{"formula": "BeZnTe₂ (beryllium zinc telluride)", "sg": "Pmc2₁, No. 26", "xc": "HSE06 hybrid DFT", "lattice constant a [Å]": 4.136, "lattice constant b [Å]": 7.213, "lattice constant c [Å]": 6.840}
{"formula": "Ta₅S₈ (tantalum sulfide)", "case": "Mo-on-Ta substitution (site 1 of 3) in a sheet, 1 in 10", "xc": "r2SCAN meta-GGA", "lattice constant a [Å]": 3.269, "lattice constant b [Å]": 5.786, "height between the outermost atoms [Å]": 9.475, "mean distance from the doped site to its 6 nearest neighbours [Å]": 2.468, "change in area per atom [%]": 0.170}
{"formula": "Sc₃Si₅ (scandium silicide)", "sg": "P31m, No. 157", "xc": "r2SCAN meta-GGA", "lattice constant a [Å]": 6.300, "lattice constant c [Å]": 3.885}
{"formula": "MgLa₂YO (magnesium lanthanum yttrium oxide)", "sg": "P4/mmm, No. 123", "case": "F-on-O substitution, 1 in 6", "xc": "r2SCAN meta-GGA", "lattice constant a [Å]": 5.214, "lattice constant c [Å]": 4.730, "mean distance from the doped site to its 6 nearest neighbours [Å]": 2.607, "change in volume per atom [%]": 0.714}
{"formula": "CaPbSn₂O₆ (calcium lead tin oxide)", "sg": "Amm2, No. 38", "case": "Sc-on-Ca substitution, 16.7% Sc", "xc": "r2SCAN meta-GGA", "lattice constant a [Å]": 3.834, "lattice constant b [Å]": 7.780, "lattice constant c [Å]": 9.487, "mean distance from the doped site to its 8 nearest neighbours [Å]": 2.329, "change in volume per atom [%]": -0.080}
{"formula": "Y₄CS₂", "sg": "Cmmm, No. 65", "xc": "r2SCAN meta-GGA", "lattice constant a [Å]": 7.732, "lattice constant b [Å]": 10.85, "lattice constant c [Å]": 3.785, "density [g/cm³]": 4.514, "mean distance to the nearest neighbour [Å]": 2.569, "mean distance from S to its 6 nearest neighbours [Å]": 2.717}
{"formula": "Ca2Pd6Ga", "sg": "C2/m", "case": "Zn substituting for Pd (11-fold site), 1 in 24", "xc": "r2SCAN meta-GGA", "lattice constant a [Å]": 9.654, "lattice constant b [Å]": 5.669, "lattice constant c [Å]": 6.128, "mean distance from the doped site to its nearest neighbour [Å]": 2.557, "change in volume per atom [%]": 0.008}
{"formula": "Ba5Cr5O14", "sg": "P-3m1", "case": "Ta substituting for Cr (site 3 of 3), 1 in 5", "xc": "r2SCAN meta-GGA", "remark": "not the ground state", "lattice constant a [Å]": 5.792, "lattice constant c [Å]": 12.19, "mean distance from the doped site to its 4 nearest neighbours [Å]": 1.844, "change in volume per atom [%]": 3.934}
{"formula": "ordered Cd₀.₂₅Hg₀.₇₅Te", "sg": "Pmn2₁, No. 31", "case": "Sb-on-Hg substitution (site 2 of 2), 1 in 12", "xc": "r2SCAN meta-GGA", "lattice constant a [Å]": 9.329, "lattice constant b [Å]": 8.120, "lattice constant c [Å]": 7.563, "mean distance from the doped site to its 4 nearest neighbours [Å]": 3.047, "change in volume per atom [%]": 0.899}
{"formula": "Zr₆FeAs₂ (zirconium iron arsenide)", "sg": "P6̄2m, No. 189", "xc": "r2SCAN meta-GGA", "lattice constant a [Å]": 7.514, "lattice constant c [Å]": 3.561, "density [g/cm³]": 7.182, "mean distance to the nearest neighbour [Å]": 2.741, "mean distance from Zr to its 2 nearest neighbours [Å]": 2.724}
{"formula": "CuC2N3", "sg": "Cmcm", "xc": "r²SCAN+D3(BJ)", "lattice constant a [Å]": 3.391, "lattice constant b [Å]": 5.821, "lattice constant c [Å]": 15.62, "experimental value": "a = 3.563, b = 6.111, c = 15.259 Å (293 K, powder X-ray diffraction, on the paper's own axes)"}
{"formula": "rutile VO₂", "sg": "P4₂/mnm, No. 136", "case": "Ti-on-vanadium substitution, 1 in 8", "xc": "r2SCAN meta-GGA", "lattice constant a [Å]": 4.545, "lattice constant c [Å]": 2.855, "mean distance from the doped site to its 6 nearest neighbours [Å]": 1.955, "change in volume per atom [%]": 1.083}
{"formula": "GdNi2O4", "sg": "I41/a", "case": "Zn substituting for Ni, 1 in 8", "xc": "GGA-PBEsol", "lattice constant a [Å]": 5.594, "lattice constant c [Å]": 9.566, "mean distance from the doped site to its 4 nearest neighbours [Å]": 1.981, "change in volume per atom [%]": 1.254}
{"formula": "Cu-Al compound Cu₅Al", "sg": "P3m1, No. 156", "case": "Zn-on-Al substitution (site 1 of 2), 25% Zn", "xc": "r2SCAN meta-GGA", "lattice constant a [Å]": 2.596, "lattice constant c [Å]": 24.68, "mean distance from the doped site to its 12 nearest neighbours [Å]": 2.596, "change in volume per atom [%]": -0.494}
{"formula": "POF", "sg": "P21", "xc": "r²SCAN+D3(BJ)", "lattice constant a [Å]": 4.596, "lattice constant b [Å]": 4.319, "lattice constant c [Å]": 4.894}
{"formula": "Cu₃AsS₄", "sg": "P4̄3m, No. 215", "case": "Cl-on-S substitution, 1 in 16", "xc": "r2SCAN meta-GGA", "lattice constant a [Å]": 5.279, "mean distance from the doped site to its 4 nearest neighbours [Å]": 2.540, "change in volume per atom [%]": 1.254}
{"formula": "YSc₂InN₄ (yttrium scandium indium nitride)", "sg": "Pmmm, No. 47", "xc": "r2SCAN meta-GGA", "lattice constant a [Å]": 3.295, "lattice constant b [Å]": 4.701, "lattice constant c [Å]": 6.518}
{"formula": "Cr₃Si (chromium silicide)", "sg": "Pm3̄n, No. 223", "case": "Pd-on-Cr substitution, 1 in 24", "xc": "r2SCAN meta-GGA", "lattice constant a [Å]": 4.501, "mean distance from the doped site to its 14 nearest neighbours [Å]": 2.657, "change in volume per atom [%]": 1.401}
{"formula": "Sc2Co2RhSn2", "sg": "Cm", "xc": "r2SCAN meta-GGA", "lattice constant a [Å]": 7.595, "lattice constant b [Å]": 4.386, "lattice constant c [Å]": 7.514, "density [g/cm³]": 7.723, "mean distance to the nearest neighbour [Å]": 2.638, "mean distance from Rh to its 11 nearest neighbours [Å]": 2.815}
{"formula": "Ba₂TmNbO₆ (barium thulium niobium oxide)", "sg": "Fm3̄m, No. 225", "case": "Cs-on-Ba substitution, 1 in 8", "xc": "GGA-PBEsol", "lattice constant a [Å]": 8.361, "mean distance from the doped site to its 12 nearest neighbours [Å]": 3.059, "change in volume per atom [%]": -0.188}
{"formula": "ZnS", "sg": "P3m1", "case": "Zr substituting for Zn (site 1 of 8), 1 in 24", "xc": "r2SCAN meta-GGA", "lattice constant a [Å]": 3.826, "lattice constant c [Å]": 25.08, "mean distance from the doped site to its 4 nearest neighbours [Å]": 2.524, "change in volume per atom [%]": 1.485}
{"formula": "LaO₂ (lanthanum oxide)", "sg": "Immm, No. 71", "xc": "r2SCAN meta-GGA", "lattice constant a [Å]": 3.737, "lattice constant b [Å]": 4.419, "lattice constant c [Å]": 12.00}
{"formula": "Sc₄InGaN₆ (scandium indium gallium nitride)", "sg": "Pm, No. 6", "xc": "r2SCAN meta-GGA", "lattice constant a [Å]": 5.514, "lattice constant b [Å]": 3.167, "lattice constant c [Å]": 7.758}
{"formula": "TiSe₂O₆", "sg": "R3, No. 146", "case": "Sc-on-Ti substitution, 1 in 4", "xc": "r²SCAN+D3(BJ)", "lattice constant a [Å]": 4.953, "mean distance from the doped site to its 6 nearest neighbours [Å]": 2.098, "change in volume per atom [%]": 0.629}